Task: estimate the r²SCAN result for CW2 in P-31m.
Answer: near-Fermi-level density of states (DOS, window half-width ≈ 0.4 eV) 0.546 states/eV per atom

Q: What does PBE give for ordered Mg0.5Zn0.5O (11-20) in R-3m (4.6 Å film)?
A: The electron work function is 4.53 eV.

Q: What does RPBE give for neutral antisite Al on the In sublattice in ordered Al0.25In0.75P in P-43m (32-atom cell, from the pure elements) (remark: doubtful: it includes the strain energy of another functional's geometry)?
A: The formation enthalpy is -1.07 eV.

Q: What does LDA give for tetragonal C2La (110) (16.8 Å film)?
A: The near-Fermi-level density of states (DOS, window half-width ≈ 0.2 eV) is 0.314 states/eV per atom.

Q: What does optB88-vdW give for BiNa (110) in P4/mmm (12.2 Å film)?
A: The electron work function is 3.75 eV.

Task: estimate the LDA result for a sheet of α-SnO in P4/nmm (1 layer).
Answer: calculated energy gap 2.95 eV
When SnO (P4/nmm) is measured, the optical gap is 4.2 eV (nanostructure, 1 layer, electron energy-loss onset).

Task: estimate the PET-OMAD-S+D3(BJ) (machine-learned potential) result for a neutral Cu vacancy (site 4 of 4) in AgCu7O4 in P2/m (24-atom cell, from the pure elements).
Answer: formation enthalpy 0.57 eV

Q: What does optB88-vdW give for an atomically thin sheet of MoS4V in Pmma (3 layers)?
A: The near-Fermi-level density of states (DOS, window half-width ≈ 0.2 eV) is 0.552 states/eV per atom.

Task: estimate the PW91 result for PdAu in R-3m (under -0.5% of biaxial strain in the (0001) plane ({111} on the underlying cubic axes)) (remark: doubtful).
Answer: near-Fermi-level density of states (DOS, window half-width ≈ 0.4 eV) 0.613 states/eV per atom

Task: estimate the GFN1-xTB (tight binding) result for neutral antisite Ge on the C sublattice (site 2 of 2) in ordered Si1.5Ge0.5C in P3m1 (24-atom cell).
Answer: near-Fermi-level density of states (DOS, window half-width ≈ 0.4 eV) 0.122 states/eV per atom

Task: estimate the PBE result for CIn4N15Sc8Y4 in Fmm2 (remark: doubtful).
Answer: maximum atom-resolved spin moment 0.140 μ_B

Q: What does PBE give for rock-salt HfN in Fm-3m (remark: doubtful: it includes the strain energy of another functional's geometry)?
A: The ΔHf is -1.83 eV/atom.
In the lab, it shows a formation enthalpy of -88.24 kcal/mol (cubic).

Task: estimate the PBE0+D3(BJ) result for ordered Hg0.5Zn0.5O (11-20) in P3m1 (5.1 Å film).
Answer: E_vac − E_CBM 3.88 eV

Task: estimate the PBE result for PdSe2 in Pa-3.
Answer: mean atomic volume 20.5 A^3/atom
Measurements on PdSe2 (Pbca) find a volume of 21.20 Å³/atom (diffraction).

Task: estimate the GFN1-xTB (tight binding) result for substitutional Ga on the Si site in CGe2Si in R3m (1 in 7).
Answer: near-Fermi-level density of states (DOS, window half-width ≈ 0.4 eV) 0.186 states/eV per atom

Q: What does LDA give for substitutional Bi on the Si site in Ag2O6SiTe in R3 (1 in 4)?
A: The maximum atom-resolved spin moment is 0.113 μ_B.

Q: What does LDA give for AlGaN8Sc4Y2 in Cmmm (remark: doubtful: it includes the strain energy of another functional's geometry)?
A: The ΔE_mix vs. I4/mmm YSc2AlN4 and I4/mmm YSc2GaN4 is -3.232 meV per atom.

Q: What does LDA give for Al2GaInO6 in R3 (remark: doubtful)?
A: The directionally averaged hole effective mass (harmonic mean) is 2.262 m_e.

Q: What does r²SCAN give for CoNi2Si6 (100) in Immm (7.5 Å film)?
A: The electron work function is 5.03 eV.

Q: What does r2SCANh give for a neutral Se interstitial in Al4SeS3 in P3m1 (32-atom cell)?
A: The calculated largest spacing between adjacent energy levels near the Fermi level is 1.925 eV and the calculated E_gap (HOMO-LUMO) is 1.925 eV.

Q: What does HSE06@PBE give for Nb2O5 (010) in Pmmn (6.4 Å film)?
A: The calculated minimum direct band gap is 4.753 eV.
Experimentally, bulk Nb2O5 (orthorhombic, Pbam) has a band gap of 3.5 eV.

Task: estimate the PBEsol result for AuNi2Sn (110) in Fm-3m (6.5 Å film).
Answer: electron work function 4.90 eV

Q: What does WC give for substitutional N on the O site (4-fold site) in monoclinic HfO2 (12.5% N)?
A: The total magnetic moment per cell is 1 μ_B and the maximum atom-resolved spin moment is 0.228 μ_B.

Q: What does PBEsol give for CN3NbTi3 (11-20) in R3m (7.6 Å film)?
A: The mean nearest-neighbour (NN) spacing is 2.027 Å, the slab thickness between the outermost nuclei is 6.209 Å and the separation of the closest pair of atoms is 1.957 Å.

Q: What does PBEsol give for HfNOTi in R3m?
A: The ΔHf is -2.22 eV/atom.

Q: What does PBEsol give for the (010) surface of FeNiB2 in Pmn21 (5.1 Å film)?
A: The mean nearest-neighbour (NN) spacing is 1.917 Å, the slab thickness between the outermost nuclei is 3.967 Å and the separation of the closest pair of atoms is 1.810 Å.

Task: estimate the PBEsol+U result for the (010) surface of CrF2 in P21/c (6.9 Å film) (remark: doubtful: it includes the strain energy of another functional's geometry).
Answer: γ_surf 0.94 J m⁻²

Q: What does PET-MAD-S 1.6 (machine-learned potential) give for C6Ta5Zr in C2/m?
A: The lowest Γ-point phonon frequency excluding acoustic modes (imaginary reported as negative) is 80.76 cm⁻¹.

Q: What does PBEsol give for AlGaO3 (0001) in R-3 (17.7 Å film)?
A: The E_vac − E_CBM is 2.87 eV.

Task: estimate the PBE result for N2SiZn (11-20) in R-3m (4.2 Å film).
Answer: electron work function 4.43 eV

Task: estimate the PBE result for Eu substituting for Ba in Ba2YCu3O8 in P4/mmm (1 in 4).
Answer: substitutional energy -1.44 eV

Task: estimate the PW91 result for IrPtSi2 (010) in P21/m (5.3 Å film).
Answer: near-Fermi-level density of states (DOS, window half-width ≈ 0.2 eV) 0.440 states/eV per atom